DFT results

- vacancy-ordered double perovskite Br$_6$K$_2$Se: revPBE average volume per atom 37.4 A^3/atom; vs observed: volume = 30.91 Å³/atom (diffraction)
- MnO$_8$Pt$_3$ (C2/m, #12), biaxial ε$_∥$ = -1.5%, (001) plane: MACE-MPA-0 (machine-learned potential) average volume per atom 11.0 A^3/atom
- AlIn$_3$Pt$_2$ (Cmmm, #65), biaxial ε$_∥$ = -1.5%, (001) plane: PET-MAD-S 1.6 (machine-learned potential) average volume per atom 20.5 A^3/atom
- R8 Si: WC average volume per atom 17.8 A^3/atom; vs observed: Si (Fd-3m): volume = 20.02 Å³/atom (diffraction)
- AsGa$_3$N$_2$ (P3m1, #156), biaxial ε$_∥$ = +1%, (0001) plane: r2SCAN average volume per atom 15.0 A^3/atom
- scheelite O$_4$SrW (I4$_1$/a, #88), biaxial ε$_∥$ = -4.5%, (001) plane: PBEsol average volume per atom 13.8 A^3/atom
- N$_2$O$_6$Zn (Pa-3, #205): PBEsol average volume per atom 11.6 A^3/atom
- SiTeZr (P4/nmm, #129), uniaxial [110] strain of -3%: PET-OMAD-S+D3(BJ) (machine-learned potential) average volume per atom 19.5 A^3/atom; vs observed: unstrained SiTeZr (P4/nmm): volume = 21.58 Å³/atom (diffraction)
- Ge$_4$STe$_3$ (Pm, #6), biaxial ε$_∥$ = +1.5%, (010) plane: LDA average volume per atom 24.7 A^3/atom
- HfTiSe4 (P-4m2), at 4 GPa: PET-OMAD-S (machine-learned potential) average volume per atom 20.9 A^3/atom
- AlCo$_{16}$Ga$_6$Zr$_6$ (Fm-3m, #225): PBE average volume per atom 13.6 A^3/atom
- Pb$_3$Si$_5$ (Pmm2, #25), biaxial ε$_∥$ = -1%, (001) plane: PET-OMat-S (machine-learned potential) (remark: doubtful: it relaxed to a cell whose proportions differ from the given one's by over 8%) average volume per atom 27.4 A^3/atom
- GeMgN$_4$Si$_2$ (I-4, #82): SevenNet-0 (machine-learned potential) (remark: doubtful: it relaxed to a cell whose proportions differ from the given one's by over 8%) average volume per atom 11.5 A^3/atom
- NbS$_8$TaW$_2$ (Cmmm, #65): LDA average volume per atom 18.7 A^3/atom
- ZnCdO2 (P4/mmm), +1.2% biaxial strain in the (100) plane: PBEsol average volume per atom 11.6 A^3/atom
- GaAlP2 (P-4m2): PBEsol+D3(BJ) average volume per atom 19.8 A^3/atom